According to r2SCAN meta-GGA, TiV4W2 (#1) has a size of the spin moment per titanium atom with spin-orbit interaction included of 0.21 μ_B.
According to r2SCAN meta-GGA, CrNi7 (#225) has an EFG tensor eigenvalue Vzz for Cr of 0.00 ×10²¹ V/m².
At the r2SCAN meta-GGA level, La2Ni5Cu12 (#166) shows a DOS at the Fermi level of 0.44 per eV per atom.
According to r2SCAN meta-GGA, La5Zn4Ga (P4/mmm) has an average Bader volume of La of 25.6 Å³, an average Bader volume of Zn of 27.1 Å³ and an average Bader volume of Ga of 29.2 Å³.
According to r2SCAN meta-GGA, K2NaGdF6 (Fm-3m) has an electron effective mass for density of states calculations of 1.2 m_e, an effective density of states at the conduction band edge at 300 K of 3.2e+19 cm⁻³, an E(next same-spin CB) − E(lowest CB) of 0.03 eV, a spin splitting between the conduction band edges of 0.08 eV, a valence-band hole effective mass of 26 m_e and a density of states effective mass of holes of 23 m_e.
At the r²SCAN+rVV10 level, C12H13N3O (P-1) shows an effective mass of electrons at an angle of 16° to the normal of the ab plane of 5.4 m_e and an electron effective mass at 9° from the b axis of 16 m_e.
According to r2SCAN meta-GGA, Pd5In2Sb (#139) has a palladium 4d occupation number per atom of 9.4, a centroid of the occupied Pd 4d PDOS (EF = 0) of -2.96 eV, an indium 5s occupation number per atom of 1.0, a centroid of the occupied In 5s PDOS (EF = 0) of -6.67 eV, an indium 5p occupation number per atom of 2.0 and a centroid of the occupied In 5p PDOS (EF = 0) of -3.91 eV.
According to r2SCAN meta-GGA, MgIn2Ge (#123) has an imaginary part of the interband dielectric function at 0.5 eV of 69, an imaginary part of the interband dielectric function at 0.75 eV of 70, an imaginary part of the interband dielectric function at 1 eV of 65, an imaginary part of the interband dielectric function at 1.25 eV of 38, an imaginary part of the interband dielectric function at 1.5 eV of 26 and an imaginary part of the interband dielectric function at 2 eV of 21.
At the r²SCAN shifted to the HSE06 gap level, Ca2BiTaO6 (P21/m) shows a refractive index along the b axis at 589 nm of 2.23, a n(589 nm) at 27° from the a axis of 2.33 and a refractive index n for 589 nm light polarised at 28° to the c axis of 2.37.
At the GW (G0W0 from r²SCAN) level, perovskite LaWN3 shows a computed smallest direct band-gap energy Eg,dir of 2.13 eV, a VBM quasiparticle weight Z of 0.75, a CBM quasiparticle weight Z of 0.78, a computed band gap including spin-orbit coupling of 1.80 eV and a computed SOC-corrected minimum direct gap of 2.04 eV. Measurements on LaWN3 (R3c) find a smallest direct gap of 2.2 eV (powder) and a band gap of 1.2 eV (powder).
At the r2SCAN meta-GGA level, CaAu2F8 (P4/mcc) shows an average Bader charge of Ca of 1.72 e, an average Bader charge of Au of 1.58 e and an average Bader charge of F of -0.61 e.
At the r2SCAN meta-GGA level, Ag3CdF6 (#14) shows a mean atomic volume of 14.8 Å^3/atom.